Y<sub>2</sub>AlRh<sub>2</sub>F<sub>15</sub> (R-3c, No. 167) | HSE06 hybrid DFT | computed least direct gap 3.93 eV
Ca15Ge8SiO32 (P1) | r2SCANh | density 3.56 g/cm³ | energy above competing phases 32 meV/atom
Rb<sub>2</sub>CuNbTe<sub>4</sub> (C2, No. 5) | r2SCAN+rVV10 | energy of formation -0.8 eV per atom
Cu<sub>17</sub>SiP<sub>9</sub> (I-4m2, No. 119) | r2SCAN meta-GGA | net moment 0.0 μB per atom
Cs<sub>4</sub>Fe<sub>5</sub>Ge<sub>4</sub>Si<sub>3</sub>O<sub>24</sub> (P-1, No. 2) | r2SCAN+U | density 3.75 g/cm³
Sr4Ta2O9 (P-3c1), neutral O vacancy | HSE06 hybrid DFT | change of the net moment by a vacancy 0.00 μB
Ba2Nb4O7 (I4/mmm) | DFT (PBEsol) | shear modulus 86 GPa | Young's modulus 220 GPa
Li2Mn2Al3 (I4/mmm) | r2SCAN meta-GGA | net moment 0.0 μB per atom
Pb<sub>8</sub>Ti<sub>15</sub>MoO<sub>40</sub>(010) (Cm, No. 8) | r2SCAN meta-GGA (remark: perhaps lowered by a distortion) | surface energy 1.2 J/m²
zinc-blende Ge<sub>0.5</sub>Si<sub>0.5</sub>(100) | r2SCAN meta-GGA (remark: may be polar) | surface energy 1.3 J/m²
BaPt<sub>3</sub>Al<sub>2</sub> (P6/mmm, No. 191), neutral platinum-site vacancy | r2SCAN with the RPA's correction | energy of a vacancy of Pt with the RPA's correction 2.38 eV
HgSbAs (R3m, No. 160) | r2SCAN+rVV10 | energy of formation 0.1 eV per atom
K2Sn2O3 (I213) | r2SCAN meta-GGA | volume 21 Å³ per atom [observed: K2Sn2O3 (R-3m): volume = 21.28 Å³/atom (diffraction)]
Mg<sub>2</sub>GeTe<sub>4</sub>(311) (Fd-3m, No. 227) | r2SCAN+rVV10 | surface energy 0.3 J/m²
TlSnF<sub>3</sub> (R3c, No. 161) | r2SCAN meta-GGA | binding energy of a hydrogen-like donor 185.0 meV | orbital radius of a hydrogen-like donor 4.0 Å | static permittivity that screens a point charge 11.9
ordered ZnTe<sub>0.8</sub>Se<sub>0.2</sub> (C2, No. 5) | HSE06 hybrid DFT | computed least direct gap 2.14 eV